In₂Te₅ (#87) by MACE-MPA-0 (machine-learned potential) (remark: without LO-TO splitting) → highest-frequency Γ mode without LO–TO splitting 174 cm-1
TiO₂-II (#60), uniaxial strain ε = -1% along [010] by HSE06 → calculated bandgap energy 4.10 eV; vs measured: TiO2 (Pbcn): band gap = 3.18 eV (powder, nanostructure, valence-loss EELS and UV-VIS diffuse reflectance)
NaCl-type LuS by PBE+D3 → single-crystal elastic constant C44 20.43 GPa
HfSiO4 (P2) by r2SCAN → electron effective mass m* 0.61 m₀
PtNiSi (#38) by MACE-MPA-0 (machine-learned potential) → formation energy -0.58 eV/atom
As₄P₃I₃, sheet, biaxial strain ε∥ = +2% by PBE (remark: doubtful) → ionization energy 5.42 eV
CdZnSb₄ (#22) by vdW-DF-cx → volume per atom 29.8 Å³ per atom
orthorhombic NaBF₄, (001) biaxial strain, ε∥ = +2%, ε⊥ = 0 by HSE06@PBE → calculated minimum direct energy gap 10.13 eV
CdZn₃O₄ (#156) by r2SCAN (remark: doubtful: it includes the strain energy of another functional's geometry) → formation energy -1.50 eV/atom
2H-SiGe by r2SCAN → isotropic shear modulus μ (Hill approximation) 63.33 GPa, E_VRH 152.6 GPa, structural energy difference relative to the Pm form 5.36 meV atom⁻¹, Poisson's ratio (Hill) 0.205, calculated Vickers hardness (empirical relation) 9.563 GPa
β-CoGa, uniaxial strain ε = +1.6% along [111] by r2SCAN → volume per atom 11.7 Å³ per atom; vs measured: unstrained CoGa (Pm-3m): volume = 11.92 Å³/atom (diffraction)
MgTiS₃ (#1) by r2SCAN → a 3.533 Å, b-axis lattice constant 6.122 Å, cell length c 9.426 Å, density ρ 2.794 g cm⁻³, avg. NN distance rNN 2.371 Å, smallest first-neighbour distance of magnesium 2.460 Å
HfTiN2 (C2/m), C2/m order by r2SCAN → density of electronic states g(E) within roughly 0.4 eV on either side of the Fermi level 0.379 states/eV per atom
Si (#217), uniaxial strain ε = +3.6% along [001] by SevenNet-l3i5 (machine-learned potential) → volume per atom 22.9 Å³ per atom; vs measured: unstrained Si (Fd-3m): volume = 20.02 Å³/atom (298 K, diffraction)
InGaAl₃As₅ (#160), (0001)-plane biaxial strain: +0.75% by GFN1-xTB (tight binding) → volume per atom 23.1 Å³ per atom
Co₅Pd₃ (#6), (100)-plane biaxial strain: +1% by PBEsol → density of electronic states g(E) within roughly 0.2 eV on either side of the Fermi level 0.906 states/eV per atom, spin polarization near the Fermi level -63.76 %, max. atomic spin moment ms 1.831 μB, E_strain 2.818 meV atom⁻¹, average in-plane stress (σxx + σyy)/2 (tensile > 0) 3.612 GPa
K2CaC2O6 (R-3m), +3% biaxial strain in the (0001) plane by r2SCAN → ε⊥ (normal to the (0001) plane) -3.401 %
wurtzite CuI, uniaxial strain ε = +0.8% along [0001] by B3LYP → calculated bandgap energy 2.65 eV; vs measured: unstrained CuI (F-43m): band gap = 2.95 eV
Sc2AgTiN4 (P-6m2), -1% biaxial strain in the (0001) plane by PET-OMAD-S (machine-learned potential) → E_strain 2.396 meV atom⁻¹, average in-plane stress (σxx + σyy)/2 (tensile > 0) -3.148 GPa
FeCoNi₂ (#225) by LDA → volume per atom 10.4 Å³ per atom
YSc₂In₂N₅ (#160) by rSCAN → directional harmonic mean hole mass ⟨1/mh*⟩⁻¹ 0.439 m₀
AlGaN2 (P3m1) by PBE (remark: without LO-TO splitting) → highest-frequency Γ mode without LO–TO splitting 752 cm-1
InGaS₂ (#187), uniaxial strain ε = -3% along [0001] by PBE+D3(BJ) (remark: doubtful) → one-third of the trace of the high-frequency dielectric tensor 7.219, directionally averaged long-wavelength refractive index 2.687
W₃Mo (#166) by r2SCAN → density of electronic states g(E) within roughly 0.2 eV on either side of the Fermi level 0.434 states/eV per atom, average electron speed at the Fermi level 8.105 10⁵ m/s